DFT results

When rhombohedral AlGaSb₂ [R3m] is calculated with revPBE+D3(BJ), the theoretical E_g is 0.2 eV.

When wurtzite InAs is calculated with PBE (remark: doubtful), the density is 5.314 g/cm³. Experimentally, InAs (F-43m) has a density of 5.7 g/cm³.

We ran PBE on GaAl3Sb4 [R3m] (-1.5% biaxial strain in the (0001) plane) and found that its a-axis lattice constant is 4.339 Å, its unit-cell edge length c is 43.45 Å, its density is 4.484 g/cm³, its mean nearest-neighbour distance is 2.671 Å, its shortest center-to-vertex distance in the Ga coordination polyhedron is 2.670 Å and its largest Ga–ligand distance in the first coordination shell is 2.687 Å.

We ran r²SCAN on trigonal W₂NaK₃O₆ [P3̄] and found that its atomic volume is 20 Å³ per atom.

When 4H-SiC [P63mc] (-1.5% biaxial strain in the (0001) plane) is calculated with PBEsol, the static k value is 10. In the lab, unstrained SiC (4H, P63mc) shows a static permittivity of 10.

We ran PET-OMat-S (machine-learned potential) on WN [P63mc] (+1.2% biaxial strain in the (10-10) plane) and found that its atomic volume is 12 Å³ per atom. Measurements on unstrained WN (P-6m2) find a volume of 10.23 Å³/atom (diffraction).

We ran rigid-ion Morse (force field) on cubic SnSrO₃ [Pm3̄m] and found that its atomic volume is 13 Å³ per atom. In experiments on SnSrO3 (Pnma), the volume is 13.13 Å³/atom (diffraction).

When orthorhombic Ag₆SiSb [Pmm2] is calculated with PBEsol, the heat of formation is 0.1 eV atom⁻¹.